BiCaIO2 in Cmcm by DD-r²SCANH with spin-orbit coupling -> DD-r2SCANH minimum direct gap minus fundamental gap 0.16 eV
three-coordinate oxygen vacancy neighboring tantalum and scandium in HfO2 at a relative chemical potential Δμ(O) of −1.6 eV by HSE06 -> thermal ionisation energy of the first trapped electron 1.98 eV, effective correlation energy U_eff 0.135 eV, E_binding 0.602 eV
strontium hydride iodide (SrHI) in P4/nmm by vdW-DF-cx -> V/N 25 Å3/atom; vs observed: volume = 26.91 Å³/atom (diffraction)
As2NiPr2 in P63/mmc by r2SCAN -> V/N 23 Å3/atom
ThCr2Si2-type Co2P2Sm by r2SCAN (remark: 4f moments left out; the magnetic order is undecided) -> maximum local magnetic moment 0.88 Bohr magnetons, magnetization 0.27 T, absolute value of the spin polarization at EF 1 %, energy advantage of parallel spin alignment over the best alternative arrangement 0.0 meV per magnetic atom
O4PaSb in C2/c by r2SCAN -> density 7.02 g/cm³, signed distance to the hull of all other phases (positive above) 33 meV/atom, cohesion energy 6.18 eV atom⁻¹
La4Pb in I4/m by r²SCAN+rVV10 -> density 7.71 g/cm³, signed distance to the hull of all other phases (positive above) 51 meV/atom, cohesion energy 4.36 eV atom⁻¹, density of states at the Fermi energy 1.24 per eV per atom
AlIr7 in P4/mmm by r2SCAN -> density 20.22 g/cm³, signed distance to the hull of all other phases (positive above) 72 meV/atom, cohesion energy 6.87 eV atom⁻¹, density of states at the Fermi energy 0.75 per eV per atom
B2LaTc2 in Fddd by r2SCAN -> calculated band gap Eg 0.0 eV
CdSe in Fm-3m by PBE -> density 6.73 g/cm³, signed distance to the hull of all other phases (positive above) 147 meV/atom, cohesion energy 2.17 eV atom⁻¹, density of states at the Fermi energy 0.23 per eV per atom; vs observed: CdSe (P63mc): cohesive energy = 108.8 kcal/mol, or 2.359 eV per atom (atomization energy per formula unit); CdSe (wurtzite, P63mc): density = 5.63 g/cm³
HoNi4Sb2 in P42/mnm by r2SCAN -> V/N 16 Å3/atom
AsCoFeGe in P21/c by r2SCAN -> V/N 13 Å3/atom
BN3Sr3 in P4/mmm by HSE06 -> calculated smallest valence-to-conduction band separation at the same k-point 1.34 eV
Au2Hf in I4/mmm by r2SCAN (remark: the magnetic order is undecided) -> maximum local magnetic moment 0.09 Bohr magnetons, magnetization 0.04 T, absolute value of the spin polarization at EF 27 %, energy advantage of parallel spin alignment over the best alternative arrangement 4 meV per magnetic atom
L12 NiPt3 in Pm-3m by PBE -> maximum local magnetic moment 0.88 Bohr magnetons, magnetization 0.00 T, absolute value of the spin polarization at EF 0.0 %, energy advantage of parallel spin alignment over the best alternative arrangement -1 meV per magnetic atom
LiCl·H2O in Amm2 by r2SCAN -> density 1.57 g/cm³, cohesion energy 3.49 eV atom⁻¹; vs observed: LiCl(H2O) (phase not stated): density = 1.8 g/cm³
wadsleyite (Mg2SiO4) in Imma by r2SCAN -> V/N 10 Å3/atom; vs observed: volume = 9.63 Å³/atom (diffraction)
Rh2UZn2 in I4/mmm by r2SCAN (remark: the magnetic order is undecided) -> maximum local magnetic moment 1.98 Bohr magnetons, magnetization 0.00 T, absolute value of the spin polarization at EF 0.0 %, energy advantage of parallel spin alignment over the best alternative arrangement -3.5 meV per magnetic atom
ordered Cd0.6Zn0.4Cl2 in R-3m by r²SCAN+rVV10 -> ΔHf -1.3 eV atom⁻¹
AuIn2 in Fm-3m by r²SCAN+rVV10 -> total magnetic moment per atom 0.0 Bohr magnetons per atom
AgI3In2 in R-3 by HSE06 -> calculated band gap Eg 2.5 eV
Al5CuSe8 in F-43m by r²SCAN+rVV10 -> total magnetic moment per atom 0.0 Bohr magnetons per atom
Ca3Pt in Pnma by r2SCAN -> total magnetic moment per atom 0.0 Bohr magnetons per atom
B4Co4La in P42/n by r2SCAN -> V/N 11 Å3/atom
sodium trithiophosphate (Na3POS3) in R3m by r2SCAN -> V/N 19 Å3/atom; vs observed: Na3POS3 (Cmc21): volume = 20.36 Å³/atom (diffraction)
F3Sn in R-3 by HSE06 -> calculated smallest valence-to-conduction band separation at the same k-point 4.75 eV
Li2N2Ti in P-3m1, (0001) surface by r2SCAN -> surface energy per unit area 0.4 J m-2
As4ClCsO6 in P6/mmm, (0001) surface by band alignment in G0W0 (on r²SCAN's bands) -> ionisation energy of the most stable surface (G₀W₀) 8.00 eV, E_vac − E_CBM (G_0W_0) 2.31 eV
BrPSr2 in R-3m, H interstitial defect (H_i) by r²SCAN+rVV10, against HSE06's band edges -> trap depth of the deepest defect level, relative to the nearest band edge 0.85 eV, donor ionisation energy (EC − ED) 0.85 eV, EA − EV 1.37 eV
ZrO2 with an O3c vacancy next to two Si atoms (Δμ(O) = −3 eV) by VASP (PBEsol, Makov-Payne) -> first-electron relaxation energy 0.000 eV, optical ionization energy of the first trapped electron 0.000 eV, effective correlation energy U_eff -1.24 eV, E_binding 1.69 eV
Mg3Sc in P4/nmm by r2SCAN -> V/N 23 Å3/atom
Al5CuTi2 in P4/mmm by r2SCAN -> density 4.08 g/cm³, signed distance to the hull of all other phases (positive above) -15 meV/atom, cohesion energy 4.34 eV atom⁻¹, density of states at the Fermi energy 0.33 per eV per atom